formula & space group & system & theory & remark & result & experiment \\
\hline
cubic scandium mononitride & - & - & DFT (LDA) & - & K$_0$ 228 GPa & bulk modulus 221 GPa (powder, synchrotron XRD in a diamond anvil cell to 53.9 GPa) \\
Ga2TeSe & P3m1 & - & PBE+D3(BJ) & - & E$_f$ -0.4 eV per atom & - \\
MnFe2Co & P3m1 & - & PET-OMat-S (machine-learned potential) & - & K$_0$ 125 GPa & - \\
hcp yttrium & - & (11$\bar{2}$0) face, film 7.2 angstroms in thickness & DFT (r2SCAN) & - & work function φ 3.0 eV & Y (P63/mmc): work function 3.1 eV (photoelectric measurement) \\
Ga$_6$PAs$_5$ & Cm & - & DFT (LDA) & doubtful: the gap is so narrow that the bands may be crossed or inverted & calculated minimum direct energy gap 0.144 eV & - \\
V$_5$S$_4$ & I4/m & nitrogen-for-sulfur substitution (N$_{S}$), 1/12 substitution & r²SCAN+rVV10 & doubtful: it includes the strain energy of another functional's geometry & energy of substitution 1.1 eV & - \\
ordered Hg$_{0.5}$Cd$_{0.5}$Se$_{0.5}$Te$_{0.5}$ & R3m & (11$\bar{2}$0) face, film 4.6 angstroms in thickness & DFT (PBE) & - & surface energy γ 0.1 J/m² & - \\
Ge$_2$Si & C2/m & aluminum-for-germanium substitution (Al$_{Ge}$) (next to 3 Ge and 1 Si), +0.5% (001) biaxial strain ({311} of the parent cubic lattice), 1 out of 24 replaced & PET-MAD-S 1.6 (machine-learned potential) & - & energy of substitution 0.1 eV & - \\
tetragonal tungsten disilicide & I4/mmm & (100) face, film 9.7 angstroms in thickness & DFT (PBE) & - & calculated bandgap energy 0.0 eV & WSi2 (hexagonal, P6222): band gap 0.4 eV (film, thermal gap from intrinsic region above 800 K, metastable phase, sheet resistivity vs temperature) \\
Nb5CN4 & I4/m & (110) surface, 14.8 Å film & DFT (PBEsol) & - & surface energy γ 1.8 J/m² & - \\
Co$_2$Cu$_3$ & Immm & (001) face, film 6.3 angstroms in thickness & DFT (LDA) & - & magnetic moment 0.7 μB per atom & - \\
ordered Ge$_{0.125}$Si$_{0.875}$ & R3 & - & optB88-vdW & - & D(E) averaged from about 0.4 eV below to about 0.4 eV above E$_F$ 0.114 states/eV per atom & - \\